- Sr6N3ICl2 (space group P-3m1): DFT-r2SCAN formation energy -1.55 eV per atom
- MnO$_{2}$ (space group #10), compare: structure: PBEsol against the same structure energy in PBEsol above the lower structure in its try's report 46 meV per atom
- U$_{3}$Si$_{2}$C$_{2}$ (space group #139): DFT-r2SCAN formation energy -0.06 eV per atom
- SrRhF$_{7}$ (space group #2): DFT-r2SCAN density 3.92 g/cm³, energy above competing phases 13 meV/atom, cohesive energy 3.96 eV/atom
- pyrite-type PtBi$_{2}$ (space group #205): DFT-r2SCAN density 13.13 g/cm³, energy above competing phases 11 meV/atom, cohesive energy 3.68 eV/atom, states at Fermi level 0.28 per eV per atom [experimental value: density 13.526 g/cm³ (pyrite, 298 K)]
- K$_{3}$TaSe$_{6}$ (space group #111): DFT-r2SCAN volume 32.6 Å³ per atom
- BaSrAg$_{2}$As$_{2}$ (space group #164): DFT-PBE calculated band gap 0.00 eV
- RhB (space group Fm-3m): DFT-r2SCAN density 9.03 g/cm³, cohesive energy 5.86 eV/atom, states at Fermi level 0.15 per eV per atom
- GdN (space group Fm-3m): DFT-r2SCAN largest atomic moment 6.93 μB, magnetisation 2.65 T, size of the spin polarisation at Fermi level 100 %, lead of parallel spins over the best other order 7 meV per magnetic atom [experimental value: saturation moment per atom 3.3 μB (0 K); GdN (Fm-3m): ordered moment 7 μB (film, 79.4 nm, for Gd, SQUID saturation magnetisation)]
- RaTe$_{2}$ (space group #140): r2SCAN+rVV10 formation energy -1.35 eV per atom
- Cs$_{2}$S$_{2}$ (space group #71): DFT-HSE06 calculated band gap 2.70 eV
- Ag$_{2}$GeS$_{3}$ (space group #36): DFT-r2SCAN net magnetic moment 0.00 μB per atom
- CaI$_{2}$ (space group #58): r2SCAN+rVV10 density 4.02 g/cm³, energy above competing phases 34 meV/atom, cohesive energy 3.52 eV/atom [experimental value: CaI2 (P-3m1): density 3.956 g/cm³, cohesive energy 221.3 kcal/mol, or 3.199 eV per atom]
- KNbS$_{2}$ (space group #187): HSEsol formation energy -1.40 eV per atom
- CuCo$_{2}$O$_{4}$H (space group #166): r2SCAN+rVV10 bulk modulus 225 GPa
- Heusler Co2NbAl (space group Fm-3m), double counting: fixed, kelvin: 600: PBEsol+DMFT at 600 K with a fixed double counting, paramagnetic paramagnet's gap by DMFT 0.0 eV, mass enhancement by DMFT 2.1, electronic heat capacity coefficient γ by DMFT, per formula unit 27.5 mJ/(mol K²), paramagnet's largest lasting local moment along one axis by DMFT 0.6 μB, largest instantaneous local moment along one axis by DMFT 1.70 μB